Calculated properties

wurtzite GaN [P63mc], Ni on Ga's site by DFT (r2SCAN) → shortest Ni–N bond length, q = 0 1.94 Å, Δr(Ni) from the lattice site, q = 0 0.01 Å, shortest Ni–N bond length, q = -1 1.99 Å, Δr(Ni) from the lattice site, q = -1 0.07 Å
heavily doped Ge (Fd-3m) with B substituting for 0.463% of the host atoms (2.0×10²⁰ cm⁻³), periodic array of neutral dopants, at the undoped r2SCAN lattice, no spin-orbit coupling, conduction band edge taken at L by DFT (r2SCAN) (remark: not checked against measurements) → E_VBM − E_F of the pure host at equal hole concentration with a homogeneous compensating background charge 0.153 eV
clean Mo(110) surface, reaction [C4H7O]* + Mo(CO)6 → [C4H7O]Mo(CO)5* + CO at a full inhibitor layer of butanal (bound by butanal → C4H7O* + ½ H2; 5.9 per nm²), less one molecule per cell,, 1.54 nm² cell by r2SCAN+rVV10 (remark: not checked against measurements; a higher saddle may lie on the way; an unconfirmed saddle) → E_TS relative to the separated reactants 2.35 eV, activation energy from the adsorbed state 2.79 eV
fluorine substituting for oxygen in amorphous gallium zinc oxide with Ga:Zn = 1:1, at an O site originally bonded to Ga at 1.80 Å, Ga at 1.83 Å, Zn at 1.95 Å, Fermi level at the conduction band minimum, against ½F2 and ½O2 by HISS (remark: a learned potential made the glass; not checked against measurements; one site in one model) → E_form, charge state +1 0.18 eV, E_form, charge state -1 0.47 eV
AuCu3-type YIn3 [Pm-3m] by DFT-PBEsol → unit-cell parameter a 4.565 Å [lab value: a = 4.6 Å (diffraction)]
clean (100)-oriented TiN surface, surface Ti atom (bonded to 4 N, and to N of the adsorbate; 0.2 Å below the adsorbate-free surface's top heavy atom; one of 2 alike) beside adsorbed atomic N, coverage 0.86 per nm² by RPBE ΔSCF on r2SCAN+rVV10 geometries (remark: its lab check passed, but had no case like this; a bond of the surface opens) → Ti 2p3/2 binding energy shift relative to the substrate peak -0.10 eV
amorphous In-Zn oxide (In:Zn = 1:2), In atom (bonded to 5 O; to 6 O without the defect; 3.17 Å from the defect) at an O vacancy holding one H (charge +1; as H on metal; the missing O was bonded to 3 In and 1 Zn; nearest metals Zn at 2.1 Å, In at 2.1 Å, In at 2.6 Å, In at 3.1 Å and In at 3.2 Å) by DFT (r2SCAN) (remark: such values missed their lab check, which had only other elements; a learned potential made the glass) → ¹¹⁵In quadrupolar coupling constant C_Q 264 MHz, quadrupole asymmetry parameter η 0.65
a-SiO₂ with 1.4 free OH/nm², ligand transfer O* + SOCl2 → O-SOCl* + Cl*, which hands Cl to a top Si atom (originally bonded to 4 O), 1.45 nm² cell by HSE06-D3(BJ)//r2SCAN+rVV10 (remark: not checked against measurements; one patch of a glass that a learned potential made; the barrier may be largely the molecule's release from another site; the site is in a strained three-membered ring; the surface is metastable, as it has a lower form) → activation barrier relative to the adsorbed state 1.77 eV, transition state energy with respect to the separated reactants 0.96 eV, activation energy of the reverse reaction 2.44 eV, effective barrier, defined as the largest rise from any state to a later state 1.77 eV
aluminum [Fm3̄m], Ti-S complex (substitutional Ti and off-center substitutional S on two Al sites), 108-site supercell, 4.29 Å apart, on lattice sites 3.99 Å apart, sharing no host neighbours, S beside 3 Al by PBEsol on rescaled r2SCAN geometries (remark: the same calculation in r2SCAN missed its lab check on indium's pairs in Cu and Ag; takes r2SCAN's k-mesh correction, which is too large for this functional; may include binding to the vacancy beside S; the interaction reaches far, so further shells and periodic images may matter) → binding energy (positive for attraction) 0.197 eV
clean Ru(0001) surface, reaction [C5H6O2]H* + RuCp2 → [C5H6O2]Ru(C5H5)* + CpH (RuCp2 = bis(cyclopentadienyl)ruthenium) at a full inhibitor layer of acetylacetone (enol) (bound by Hacac → C5H7O2* + ½ H2; 2.5 per nm²), 1.57 nm² cell by r2SCAN+rVV10 (remark: not checked against measurements) → E_TS relative to the separated reactants 1.86 eV, activation energy from the adsorbed state 2.68 eV, reaction energy to the adsorbed products, relative to the separated reactants 0.92 eV, reaction energy from the separated reactants to the separated products 2.24 eV
single-layer SnS sheet with the SnS-type lattice, at -1% biaxial strain, in a form with the polar displacement turned along the zigzag axis, on the polar form's lattice by r2SCAN+rVV10 (remark: not checked against measurements) → ΔE vs. the polar structure 95.27 meV per 4-atom cell
polar orthorhombic (Pca21) HfO2 with Ce on 6.25% of the cation sites, (111) film at 0% biaxial strain, one quasi-random Hf30Ce2O64 cell, single domain, axis 1 the long one and 3 along the polarization as counted from fluorite by r2SCAN+rVV10 (remark: not checked against measurements) → e33 -1.45 C m⁻², e31 -1.54 C m⁻², e32 -1.44 C m⁻², e15 -0.20 C m⁻², e24 0.64 C m⁻²
layered hexagonal phase of Al₀.₆₇Sc₀.₃₃N with a gallium cation fraction of 16.7%, constrained to stay flat, clamped to the wurtzite phase's (0001) plane at -1% biaxial strain, one quasi-random Al24Sc16Ga8N48 cell by DFT (r2SCAN) (remark: the same calculation in HSE06 missed its lab check) → computed energy gap (counting any defect levels) 2.04 eV
extra In atom in organosilicate glass (SiCOH) with one methyl group to three Si, charge 0, mean over cells' lowest sites by r2SCAN+rVV10 on r2SCAN geometries (remark: not checked against measurements; the glass is a bond-switching model) → solution energy with bulk indium as the reference state 2.05 eV, solution energy with a gas-phase In atom as reference -0.59 eV
gas-phase dissociative ionization e⁻ + GaHMe2 → GaHMe + CH3⁺ + 2 e⁻ by r2SCAN-D4//ωB97X-D3(BJ) (remark: not checked against measurements) → thermodynamic threshold energy at 0 K 13.14 eV
ZrNiGa [P-62m], r2SCAN structure by DFT-PBEsol → ballistic conductance per unit area across the (0001) plane 0.570 ×10¹⁵ S/m², ballistic conductance per unit area across the (101̄0) plane 0.102 ×10¹⁵ S/m², ballistic conductance per unit area across the (112̄0) plane 0.103 ×10¹⁵ S/m², ballistic conductance per unit area across the (101̄1) plane 0.494 ×10¹⁵ S/m²